DFT results

With Boltzmann equation in the hybrid HSE06, we obtain for CuBa₂O₃ (Immm) (remark: without scattering by spins) a ratio of the best direction's lattice thermal conductivity to the worst's at 300 K by the Boltzmann equation in HSE06 of 1.26, a lattice thermal conductivity in its worst direction at 300 K by the Boltzmann equation in HSE06 of 4.76 W/(m K) and a mean lattice thermal conductivity at 300 K by the Boltzmann equation in HSE06 of 5.25 W/(m K).
With r²SCAN, we obtain for VNiB3 (Cmcm) an energy of formation of -0.6 eV/atom.
With r²SCAN, we obtain for Al₃CuNi (Cmcm) a density of 4.81 g/cm³, a cohesive energy of 4.30 eV/atom and a states at Fermi level of 0.227 per eV per atom.
Calculations on La₂Sr₃O₆ (C2/m) with HSE yield a volume of 19 Å³/atom.
With r²SCAN, we obtain for the SnTi₂PbO₆ (01-12) surface (R3m) (remark: may be polar) a surface energy of 0.9 J/m2.
With r²SCAN, Reuss's bound at 300 K, we obtain for Cu₃Mn (P6₃/mmc) a Reuss bulk modulus at 300 K by r2SCAN of 126.5 GPa.
With isotropic Eliashberg theory in PBEsol, we obtain for Nb₂CaCN₂ (P6₃/mmc) a superconducting temperature by isotropic Eliashberg theory of 3.2 K.
Calculations on Ba16GeO17 (P21/m) with r²SCAN+rVV10 yield a shear modulus of 32 GPa and a Young's modulus of 82 GPa.
With MPB, on r²SCAN with the gap of G0W0@r²SCAN, we obtain for NaGeB6 (Cmce) (gap: G0W0) a shortest wavelength at which a waveguide's dispersion is anomalous of 538 nm.
With Boltzmann equation in r²SCAN+U, we obtain for Hg-1234 (HgCu₄Ca₃Ba₂O₁₀) (remark: without scattering by spins) a ratio of the lattice thermal conductivity in r2SCAN+U at 300 K in the best direction to that in the worst of 2.8, a lattice thermal conductivity in r2SCAN+U at 300 K in the worst direction of 1.67 W/(m K) and a mean lattice thermal conductivity at 300 K by the Boltzmann equation in r2SCAN+U of 3.68 W/(m K).
Calculations on TiTe (P6₃/mmc) with r²SCAN+rVV10 yield a volume of 23 Å³/atom. In the lab, TiTe (P63/mmc) shows a volume of 20.34 Å³/atom (diffraction).
With r²SCAN, we obtain for BeNa₂Se₂ (P-4m2) a shear modulus of 30 GPa and a Young's modulus of 73 GPa.
Calculations on IrCrTeO₆ (P4₂nm) with HSE yield an energy of formation of -1.3 eV/atom.
With r²SCAN, we obtain for ZnNa₄O₃ (Cc) a shear modulus of 21 GPa and a Young's modulus of 55 GPa.
With r²SCANh, we obtain for CaTaNF4 (C2/c) an energy of formation of -3.2 eV/atom.
With r²SCAN, we obtain for Hf₃BN₂ (Immm) a shear modulus of 181 GPa and a Young's modulus of 434 GPa.
Calculations on Ti2Ta2C3Cl2 (P-3m1) with DFT-LDA yield a bulk modulus of 92 GPa.
Calculations on Ga₂InNi₃ (P6/mmm) with phonons alone in r²SCAN, at 300 K yield a mean free path of electrons at 300 K in r2SCAN of 12.7 nm.
Calculations on V₄Nb₂O₉ (P-3c1) with HSE06, on the structure from r²SCAN+U, of the electrons alone, at long wavelengths yield a refractive index in HSE06 of 3.163 and a birefringence in HSE06 of 0.603.
Calculations on Na2Mo2O7 (Cmce) with r²SCAN yield a net moment of 0.0 μB/atom.
Calculations on trirutile VTa₂O₆ with HSEsol yield a net moment of 0.0 μB/atom.
With HSE06+D3, we obtain for TiO₂-II (Pbcn) a calculated band gap of 4.3 eV. When TiO2 (Pbcn) is measured, the band gap is 3.18 eV (powder, nanostructure, valence-loss EELS and UV-VIS diffuse reflectance).
Calculations on InGeAsSe (R3m) (temperature: 300, bands: hse06, carriers: electrons, doping: 19) with strained cells' levels (r²SCAN, without spin-orbit coupling) yield an electrons' deformation potential of 2.5 eV.
Calculations on cubic Th3P4-type Ti₃N₄ with r²SCAN yield a shear modulus of 51 GPa and a Young's modulus of 139 GPa.
With r²SCAN, we obtain for Sc6Fe16Ga7Sb (I4/mmm) a largest atomic moment of 2.76 μB, a magnetisation of 0.00 T, a size of the spin polarisation at Fermi level of 0.00 % and a lead of parallel spins over the best other order of -16 meV per magnetic atom.
Calculations on ordered In₀.₅Al₀.₅Sb (I-42d) (species: H2O) with r²SCAN+rVV10 yield an energy given off on taking up H2O of 2.80 eV per molecule and a mass that the first step takes up as H2O of 7.0 %.
Calculations on Ti₃MnBiGd₃O₁₄ (R-3m) with r²SCAN yield a density of 6.97 g/cm³, an energy above competing phases of 19 meV/atom and a cohesive energy of 6.35 eV/atom.
With r²SCAN, from the optical spectrum, we obtain for Au₂PtCa₅ (Pbam) a plasma energy of the free electrons of 3.04 eV.
Calculations on AuAgSb₂Te₂ (Cc) (temperature: 300) with Boltzmann equation in r²SCAN+rVV10 yield a mean lattice thermal conductivity at 300 K by the Boltzmann equation in r2SCAN of 1.50 W/(m K), a lattice thermal conductivity in its worst direction at 300 K by the Boltzmann equation in r2SCAN of 0.90 W/(m K), a ratio of the best direction's lattice thermal conductivity to the worst's at 300 K by the Boltzmann equation in r2SCAN of 2.08, a mean width of the phonons, as a share of their frequency, at 300 K by the Boltzmann equation in r2SCAN of 1.68 % and a share of the lattice thermal conductivity that is tunnelling between modes at 300 K by the Boltzmann equation in r2SCAN of 4.43 %.
Calculations on TiSe₅ (Cmcm) with r²SCAN+D4 yield a density of 4.98 g/cm³, an energy above competing phases of 5 meV/atom and a states at Fermi level of 0.01 per eV per atom.
Calculations on the Al₄Ga₂Ru₉Fe₂Ta (010) surface (C2/m) with r²SCAN yield a surface energy of 2.4 J/m2.
Calculations on Cu2Ti3O8 (C2/m) with r²SCAN+U, with HSE06's ε∞ yield a static permittivity of 32.